According to r²SCAN0, ordered Mg0.5Zn0.5VO3 (Amm2) (↑↑↓) has a calculated band-gap energy of 5.2 eV.

At the PBEsol+DMFT level, CrW3C2N2 (P3m1) shows a calculated band-gap energy of 0.0 eV.

At the PBEsol+DMFT level, Fe2BC (P-6m2) (lattice fixed to that of Ru2BC) shows a calculated band-gap energy of 0.0 eV.

According to DFT-PBEsol, Ta5Al2C3 (R-3m) (lattice fixed to that of Ta5Ga2C3) has a calculated band-gap energy of 0.0 eV.

According to hybrid DFT (HSE06), CaMnRuSi2 (I-4m2) (spins 120° spiral) has a calculated band-gap energy of 0.0 eV.

At the hybrid DFT (HSE06) level, Ba2ZnSbBi (Cmc21) shows a calculated band-gap energy of 0.5 eV.

When YVO4 (I41/amd) is measured, the band gap is 3.5 eV (host of activated phosphor). At the DD-RSH-CAM level, zircon-type YVO4 shows a calculated band-gap energy of 6.1 eV.

Experimentally, Mn2AlB2 (Cmmm) has a band gap of 0 eV (metallic, no gap). At the DFT (LDA) level, Mn2AlB2 MAB phase (spin spiral with a rotation angle of 120°) shows a calculated band-gap energy of 0.0 eV.

At the LAK level, MgPbSeTe (Pmm2) (lattice fixed to that of MgHgSeTe) shows a calculated band-gap energy of 0.4 eV.

According to hybrid DFT (HSE06), Pt5Ga3 (Pbam) (ε = -3% along [001], all other strain components zero) has a calculated band-gap energy of 0.0 eV.

At the DFT-PBEsol level, SrCaMgAl7 (P-4m2) (at 4 GPa) shows a calculated band-gap energy of 0.0 eV.

At the DFT (r2SCAN) level, Sc4PdPt2Ga (R-3m) (-0.75% [0001] uniaxial strain) shows a calculated band-gap energy of 0.0 eV.

Measurements on InPO4 (orthorhombic, Cmcm) find a band gap of 4.5 eV. At the GW (G0W0 from HSE06) level, InPO4 (P6_222) shows a calculated band-gap energy of 6.8 eV.

When Al2Se3 (α) at ambient pressure is measured, the band gap is 3.1 eV. According to PBE0, Al2Se3 (Pna2_1) (at p = 6 GPa) has a calculated band-gap energy of 2.4 eV.

At the hybrid DFT (HSE06) level, BaGd2Se3 (C2/m) (under biaxial strain of +1.6% in the (100) plane, other dimensions fixed) shows a calculated band-gap energy of 0.0 eV.

According to PBEsol0, MgAg2SiSSe3 (Cm) has a calculated band-gap energy of 2.5 eV.

According to DFT (LDA), Li2MoTe4 (I-42m) (at 3 GPa) has a calculated band-gap energy of 0.0 eV.

At the hybrid DFT (HSE06) level, MgRhCo2C (P4/mmm) shows a calculated band-gap energy of 0.0 eV.

When Ba2BiTaO6 (R-3) is measured, the band gap is 3.2 eV (film, 40 nm, optical absorption). At the hybrid DFT (HSE06) level, Ba2BiTaO6 (C2/m) (+1.5% [001] uniaxial strain) shows a calculated band-gap energy of 3.4 eV.

At the MS-B86bl level, Cr3Fe3Ge2 (R32) (on the lattice of Cr3Mo3Ge2) shows a calculated band-gap energy of 0.0 eV.

At the hybrid DFT (HSE06) level, ordered Pd5Se0.5S3.5 (P1) (-2% [010] uniaxial strain) shows a calculated band-gap energy of 0.0 eV.

According to hybrid DFT (HSE06), Mn4P3 (C2/m) (at p = 9 GPa) has a calculated band-gap energy of 0.0 eV.

At the hybrid DFT (HSE06) level, ordered RbTe0.75Se0.25 (Pm) shows a calculated band-gap energy of 1.7 eV.

At the HISS level, wurtzite MgS (P6_3mc) shows a calculated band-gap energy of 5.1 eV.